Calculated properties

Within SevenNet-0 (machine-learned potential), KCuVN₂ [P4̄m2] (-1% (001) biaxial strain) is found to have an atomic volume of 15.0 Å³ per atom.

In the lab, YNbO4 (C2/c) at ambient pressure shows a volume of 12.36 Å³/atom (diffraction). YNbO4 [I-4m2] (at 8 GPa) was studied in PET-MAD-S 1.6+D3(BJ) (machine-learned potential), where its atomic volume equals 14.0 Å³ per atom.

TaNbO₅ [C2/m] was studied in PET-OMat-S (machine-learned potential), where its atomic volume equals 14.3 Å³ per atom.

TaNb3As2P2 [Pmm2] (-2.4% biaxial strain in the (001) plane) was studied in DFT (PBEsol), where its atomic volume equals 15.9 Å³ per atom.

Within MACE-MPA-0+D3(BJ) (machine-learned potential), HfNiGe [F4̄3m] is found to have an atomic volume of 16.3 Å³ per atom.

Ti6GaSb [P-6m2] (at 5 GPa) was studied in PET-OMat-S (machine-learned potential), where its atomic volume equals 16.5 Å³ per atom.

Measurements on CuZn (Pm-3m) find a volume of 12.77 Å³/atom (diffraction). Within DFT (PBEsol), β-brass (CuZn) [Pm3̄m] is found to have an atomic volume of 12.4 Å³ per atom.

Rb₂Au₂I₃Cl₃ [Fmm2] was studied in BLYP+D3, where its atomic volume equals 38.0 Å³ per atom.

TaAl₂ [Fm3̄m] was studied in r2SCAN meta-GGA, where its atomic volume equals 20.2 Å³ per atom.

Within r2SCAN meta-GGA, IrRh [Pmmm] (-1% uniaxial deformation along [001]) is found to have an atomic volume of 14.0 Å³ per atom.

Within DFT (PBEsol), Cs₂LiGaCl₆ [R3̄m] is found to have an atomic volume of 25.9 Å³ per atom.

Within PET-OMAD-S (machine-learned potential), HfTiMoN₃ [P3m1] is found to have an atomic volume of 10.2 Å³ per atom.

Experimentally, unstrained K2Te3 (Pnma) has a volume of 38.32 Å³/atom (diffraction). Within PET-OMat-S (machine-learned potential), dipotassium tritelluride [Pnma] (+1.5% (001) biaxial strain) is found to have an atomic volume of 39.9 Å³ per atom.

In the lab, unstrained Mo6PbS8 (R-3) shows a volume of 18.63 Å³/atom (diffraction). Mo₆PbS₈ [R3̄] (-1.5% (0001) biaxial strain) was studied in GFN1-xTB (tight binding), where its atomic volume equals 19.4 Å³ per atom.

RbMn₂AsSe [I4̄m2] was studied in MACE-MPA-0 (machine-learned potential) (remark: not the ground state), where its atomic volume equals 29.0 Å³ per atom.

Er₂V₂Ti₂Si₅ [Ibam] was studied in DFT (PBE), where its atomic volume equals 16.7 Å³ per atom.